compound  symmetry  case  theory  remark  result  experiment
Ba4O12Os2V  R-3m  -  PBE+U  -  ΔHf -2.5 eV per atom  -
InGa6ScN8  P-42m  -  GFN1-xTB (tight binding)  -  elastic modulus C44 55.04 GPa  -
NbBi  I41md  -0.8% biaxial strain in the (001) plane  DFT-PBE  without LO-TO splitting  highest phonon wavenumber at q = 0 (without LO–TO splitting) 203 cm^-1  -
In4O7V2  P-3m1  -  DFT-PBE  -  average volume per atom 18 Å³ per atom  -
Co3Cu5  P-6m2  using the Cu5Al3 cell parameters  DFT-PBE  -  average nearest-neighbor distance 2.388 Å; Co-site bond distance averaged over the first neighbor shell 2.598 Å  -
ordered Si0.5Ge0.5  I-4m2  -  MACE-MPA-0 (machine-learned potential)  -  elastic modulus C44 57.90 GPa  -
Al3As2BP2  Pmm2  -  PW91  -  CBM effective mass 0.36 m_0  -
FeLa2O6Sc  Pm  -  HSEsol  -  magnetization M 0.5 μB/atom  -
Co5Ir5Ru2  P3m1  ε_biax = -0.75% in the (0001) plane  DFT-PBEsol  -  out-of-plane strain normal to (0001) 0.509 %  -
Co2O3Sr  Cmmm  spin-restricted  DFT-PBE  -  a-axis length 3.692 Å; cell parameter along the b axis 11.63 Å; c 3.699 Å; mass density 5.301 g/cm^3; average nearest-neighbor distance 1.986 Å  -
F6MnNaTl2  I4/mmm  -  PBE+U  -  magnetization M 0.0 μB/atom  -
Al3AsP2  P3m1  -  PBEsol+D3(BJ)-ATM  -  directionally averaged hole effective mass (harmonic mean) 0.313 m_0; Hill shear modulus 43.56 GPa; polycrystalline Young's modulus (Hill) 111.8 GPa; elastic modulus C11 153.1 GPa; elastic modulus C12 57.15 GPa  -
GeSi5  Imm2  [001] axis strained uniaxially by +1%  HSE06@PBE  -  calculated VBM–CBM gap 1.0 eV  -
Bi2FeO6Sc  R3  ε_biax = +1% in the (0001) plane  DFT-PBEsol  -  a-axis length 5.700 Å; c 13.95 Å; mass density 7.802 g/cm^3; average nearest-neighbor distance 2.065 Å; shortest O nearest-neighbour distance 1.962 Å; maximum first-shell bond length around oxygen 2.512 Å  -
F3MgNa  Pnma  -  PET-MAD-S 1.6 (machine-learned potential)  -  average volume per atom 11 Å³ per atom  volume 11.16 Å³/atom (75 K, diffraction)
CNbTi  P3m1  -  DFT-PBE  -  electronic density of states near the Fermi level (within about 0.2 eV) 1.017 states/eV per atom; avg. Fermi velocity vF 2.513 10⁵ m/s  -